Calculated properties

DFT (PBE) run on Zr₃CP [No. 161] finished: volume per atom = 17.9 A^3/atom
DFT (PBEsol) run on HfZrO4 [Cmmm] finished: volume per atom = 12.5 A^3/atom
CHGNet 0.3.0 (machine-learned potential) run on epsilon-FeSi-type NiSi finished: volume per atom = 11.5 A^3/atom; vs observed: NiSi (Pnma): volume = 12.09 Å³/atom (diffraction)
MACE-MPA-0 (machine-learned potential) run on γ-CuI [No. 216] finished: volume per atom = 28.2 A^3/atom; vs observed: volume = 29.08 Å³/atom (diffraction)
DFT (PBEsol) run on Ta₂MoSi₆ [No. 21] finished: volume per atom = 14.0 A^3/atom
RPBE run on YAlO₃ [No. 167] finished: volume per atom = 10.6 A^3/atom; vs observed: YAlO3 (P63/mmc): volume = 12.34 Å³/atom (diffraction)
DFT (PBEsol) run on RuIr3O8 [Cmmm] finished: volume per atom = 10.5 A^3/atom
DFT (PBE) run on Li₄BaN₂ [No. 141] finished: volume per atom = 15.1 A^3/atom
DFT (PBE) run on Sr₂HfZrO₆ [No. 12] finished: volume per atom = 14.1 A^3/atom
LAK run on cubic AlAs finished: volume per atom = 23.5 A^3/atom; vs observed: volume = 22.67 Å³/atom (diffraction)
MACE-MPA-0 (machine-learned potential) run on CdZn₂O₃ [No. 8] finished: volume per atom = 13.8 A^3/atom
LAK run on Ta₂NbSb [No. 40] finished: volume per atom = 19.1 A^3/atom
DFT (PBE) run on MgZn [Pmmn] finished: volume per atom = 18.5 A^3/atom
PET-MAD-S 1.6 (machine-learned potential) run on cubic AlN [No. 216] finished: volume per atom = 10.4 A^3/atom; vs observed: AlN (P63mc): volume = 10.43 Å³/atom (diffraction)
r2SCAN+D3(BJ)-ATM run on LaTaO₄ [No. 13] finished: volume per atom = 13.7 A^3/atom; vs observed: LaTaO4 (Cmc21): volume = 13.63 Å³/atom (diffraction)
DFT (r2SCAN) run on CsRbCd₂Br₆ [No. 225] finished: volume per atom = 33.8 A^3/atom
DFT (PBE) run on WMn₂B₄ [No. 71] finished: volume per atom = 8.5 A^3/atom
DFT (LDA) run on Sn₄S₅TeSe₂ [No. 8] finished: volume per atom = 24.5 A^3/atom
DFT (PBEsol) run on CdZnMo₂O₈ [No. 3] finished: volume per atom = 11.7 A^3/atom
PET-OMAD-S+D3(BJ) (machine-learned potential) run on Zn₃Al₂N₄ [No. 15] finished: volume per atom = 13.5 A^3/atom
PBE+D3(BJ) run on Na₂BaSnO₄ [No. 2] finished: volume per atom = 15.6 A^3/atom
Vashishta (force field) run on SiO₂ [No. 20] finished: volume per atom = 14.4 A^3/atom; vs observed: volume = 15.08 Å³/atom (diffraction)
DFT (PBEsol) run on HfZr₅N₈ [No. 166] finished: volume per atom = 13.3 A^3/atom
revPBE run on LaInO₃ [No. 167] finished: volume per atom = 15.0 A^3/atom; vs observed: LaInO3 (Pnma): volume = 13.97 Å³/atom (295 K, diffraction)